Simulation summary

Compound	Symmetry	Case	measured	Theory	Remark	Result
ordered Zr0.25Ti0.75Si	#6	+0.75% shear, axes [001] and [010]	-	GGA-PBE	-	calculated band gap 0.00 eV
cubic O3SrTi	-	(110) plane strained biaxially by -1.2%	unstrained O3SrTi (Pm-3m): volume = 11.91 Å³/atom (diffraction)	GGA-PBE	-	volume 12.0 Å³/atom
CrS4V	#187	(0001) plane strained biaxially by +1.5%	-	PBE+D3(BJ)	-	density of states within about 0.2 eV of the Fermi level 0.344 states/eV per atom; spin polarisation near the Fermi level -31.68 %; largest spin moment on one atom 0.632 μB; energy relative to the unstrained cell 4.618 meV/atom; mean in-plane stress, positive in tension 3.352 GPa
Al3BC2Mn	#194	-	-	GGA-PBE	-	energy of formation 0.36 eV/atom
rhombohedral LaGaO3	R-3c	-	-	GGA-PBE	without LO-TO splitting	top optical phonon 661 cm-1
lithium niobate-type MgO3Ti	-	-	-	PBE+U	-	hole mass (harmonic mean over directions) 1.908 m_e
Al2As2GaP	#156	-	-	GW (G0W0@PBE)	-	calculated smallest direct gap 2.028 eV
ordered Ge0.25Si0.75	#166	-	-	GFN1-xTB (tight binding)	-	shear modulus (Hill average) 42.90 GPa; Young's modulus (Hill average) 109.5 GPa; elastic constant C11 143.8 GPa; elastic constant C12 53.85 GPa; elastic constant C13 46.47 GPa; elastic constant C33 151.7 GPa